Simulation summary

Compound; Symmetry; Case; Theory; Remark; Result; experimental value
trigonal Al3P2Sb; P3m1, #156; under uniaxial strain of -2.4% in the [11-20] direction, other dimensions fixed; PBEsol; -; "energy relative to the unstrained cell 5.544 meV/atom; uniaxial stress, positive in tension -2.849 GPa"; -
Ag2CO3; P21/m; +1.5% biaxial strain in the (010) plane; r2SCAN; without LO-TO splitting; highest zone-center phonon frequency 1514 cm⁻¹; -
orthorhombic MgNZr3; Pmmm, #47; -2.4% [100] uniaxial strain; PET-OMAD-S (machine-learned potential); -; "energy relative to the unstrained cell 5.294 meV/atom; uniaxial stress, positive in tension -3.800 GPa"; -
rhombohedral Sc2SiTe; R-3m, #166; (10-10) in-plane biaxial strain of +1%; HSE06; -; lowest optical phonon at the zone centre (negative if imaginary) 125.6 cm⁻¹; -
4H-Ag; P6_3/mmc, #194; (0001) plane strained biaxially by +2%, remaining dimensions unchanged; LDA; -; lowest optical phonon at the zone centre (negative if imaginary) 54.34 cm⁻¹; -
orthorhombic SSc2Se2; Immm, #71; -; r2SCAN; -; formation energy -2.02 eV per atom; -
chalcopyrite As2SiZn; I-42d, #122; -; PBEsol on HSE06 bands + SOC; -; "electron mobility at 300 K (mean over directions) 412.1 cm²/(V s); electron mobility at 300 K (in the basal plane) 490.3 cm²/(V s); electron mobility at 300 K (along c) 255.8 cm²/(V s)"; electron mobility = 40 cm²/(V s) (1e+09 carriers per cm³, 298 K), electron mobility = 40 cm²/(V s) (300 K, undoped)
Ti3Sb; Cmcm; -; PBEsol; -; lowest optical phonon at the zone centre (negative if imaginary) 78.63 cm⁻¹; -
CuGaSn; F-43m; -; N12; -; formation energy -0.06 eV per atom; -
orthorhombic InO4Ta; Cmmm, #65; applied [010]–[100] shear of +4.5%; BLYP; -; "energy relative to the unstrained cell 2.321 meV/atom; shear stress 1.203 GPa"; -
monoclinic ordered K2PtSe0.5S1.5; C2, #5; -; HISS; -; computed band gap 2.83 eV; -
monoclinic Ge2Si7Sn3; Cm, #8; -; PET-OMat-S (machine-learned potential); -; formation energy 0.12 eV per atom; -
Y3SbSe2; Immm; -; vdW-DF-cx; -; computed band gap 0.00 eV; -
tetragonal AlCuMg2Se4; I-42m, #121; -; AM05; -; formation energy -0.87 eV per atom; -
orthorhombic CdIn3Rh2; Fmmm, #69; -; LDA; -; density of states within about 0.2 eV of the Fermi level 0.470 states/eV per atom; -
tetragonal NbRbSe4Tl2; I-42m, #121; -; r2SCAN; -; lowest optical phonon at the zone centre (negative if imaginary) 25.83 cm⁻¹; -
trigonal N5Nb2TaTi2; P3m1, #156; -; SevenNet-l3i5 (machine-learned potential); -; bulk modulus 275 GPa; -
ScCo2Sn; Fm-3m; at 5 GPa; OFR2; -; "density of states within about 0.2 eV of the Fermi level 0.346 states/eV per atom; mean Fermi velocity 4.521 10⁵ m/s; spin polarisation near the Fermi level 76.92 %; largest spin moment on one atom 0.693 μB"; ScCo2Sn (Fm-3m) at ambient pressure: ordered moment = 0.55 μB (for Co, magnetization at 5 K)
orthorhombic GeV5; Cmmm, #65; at a pressure of 5 GPa; r2SCAN+D3(BJ)-ATM; -; density of states within about 0.2 eV of the Fermi level 0.794 states/eV per atom; -
orthorhombic Al2GaZr; Fmmm, #69; -; HSE06; -; computed band gap 0.00 eV; -
zinc-blende CuO; -; +2.4% [110] uniaxial strain; r2SCAN; -; volume 11.1 Å³ per atom; unstrained CuO (C2/c): volume = 10.13 Å³/atom (diffraction)
PdCuAl2; Fm-3m; -; PBEsol; -; formation energy -0.56 eV per atom; -
monoclinic ordered Rb0.5K1.5N2F; Cm, #8; at a pressure of 10 GPa; AM05; -; density of states within about 0.2 eV of the Fermi level 0.366 states/eV per atom; -
Cs2AgRhCl6; Fm-3m; -; PBEsol; -; lowest optical phonon at the zone centre (negative if imaginary) 53.70 cm⁻¹; -
zinc-blende BeS; -; (110) plane strained biaxially by +1.5%, remaining dimensions unchanged; HSE06; -; computed smallest direct gap 6.603 eV; -
tetragonal CaLiSb; P4/nmm, #129; -; PBEsol; -; bulk modulus 39 GPa; -
triclinic ClI5In2Pb; P1, #1; -; PBEsol; -; mean distance from Cl to its nearest neighbour 2.559 Å; -
rhombohedral ordered Mg0.75Zn0.25S; R-3m, #166; -; r2SCAN+D3(BJ); -; volume 16.9 Å³ per atom; -
rhombohedral As2SSe2; R-3m, #166; -; vdW-DF-cx; -; volume 22.0 Å³ per atom; -
rhombohedral CuEuIrZn; R3m, #160; -; v2-sregTM; -; "density of states within about 0.2 eV of the Fermi level 1.932 states/eV per atom; mean Fermi velocity 1.078 10⁵ m/s; spin polarisation near the Fermi level 79.00 %; largest spin moment on one atom 6.420 μB"; -
tetragonal C3Ta2Ti; P4/nmm, #129; -; BEEF-vdW; -; volume 10.9 Å³ per atom; -
monoclinic BeMgPbSnTe4; P2/m, #10; -; PBEsol; -; volume 27.0 Å³ per atom; -